- ordered Sn0.25Ge0.75O2 (P-421m): r²SCAN modulus of rigidity 130 GPa, E-modulus 329 GPa
- ScTc4Ge2 (Pnnm): PBEsol K0 219 GPa
- ScTiC2 (R-3m): r²SCAN K0 206 GPa
- Os2VAl (Fm-3m), neutral aluminum vacancy defect (Va_Al): r²SCAN change in net magnetic moment per vacancy 0.00 Bohr magnetons
- TaS2Cl2 (P-1): r²SCAN mean atomic volume 23 Å^3/atom
- CsLiGa2Te2S2 (P-1): r²SCAN+rVV10 D_calc 4.25 g/cm3, energy of cohesion 3.40 eV per atom
- SrCa2O3 (C2/m): r²SCAN mean atomic volume 15 Å^3/atom
- GeSe (R3m): HSE06+D3 calculated min. direct gap 0.87 eV, calculated Eg (with SOC) 0.50 eV, D_calc 5.27 g/cm3, E_hull (compound itself excluded from the hull) 40 meV per atom; vs experiment: GeSe (Pnma): smallest direct gap = 1.15 eV (single crystal, room-temperature absorption), band gap = 1.0 eV (single crystal, optical absorption); GeSe (orthorhombic, Pnma): density = 5.52 g/cm³
- B2 AuZn: r²SCAN net magnetic moment μ 0.0 μB per atom
- AlNb3O6 (P6322): r²SCAN mean atomic volume 11 Å^3/atom
- Y2Zn (Pnma): r²SCAN modulus of rigidity 31 GPa, E-modulus 79 GPa
- K6Au2PbO2 (Fd-3m): r²SCAN+rVV10 net magnetic moment μ 0.0 μB per atom
- CeThO4 (I41/amd): r²SCAN+rVV10 K0 199 GPa
- Na2Cd3SnO6 (C2/m): HSE06 calculated energy gap 2.3 eV
- La2Pa2TiN5(001) surface (Immm): r²SCAN work function 2.7 eV
- Fe5O6(001) surface (P1): r²SCAN+U+rVV10 surface energy σ 0.4 J m-2
- RuTaO4 (C2/m): r²SCAN mean atomic volume 11 Å^3/atom
- Ti4ON(01-13) surface (P-3m1): r²SCAN surface energy σ 2.0 J m-2
- Sc2Ni4Al3 (Cmce): r²SCAN calculated energy gap 0.0 eV
- Zn3V2O8 (P-1): r²SCAN net magnetic moment μ 0.0 μB per atom
- CuInSi2O6 (C2/c): r²SCAN D_calc 4.74 g/cm3, E_hull (compound itself excluded from the hull) 81 meV per atom, energy of cohesion 5.53 eV per atom
- Cu3Ru4O12 (Im-3): r²SCAN+U K0 236 GPa
- CaGeF6 (R-3): PBEsol ΔSCF, scaled to measurement estimated energy of the first Ce³⁺ 4f–5d absorption band 4.52 eV
- Ba2ScTeO6 (Fm-3m): r²SCAN K0 143 GPa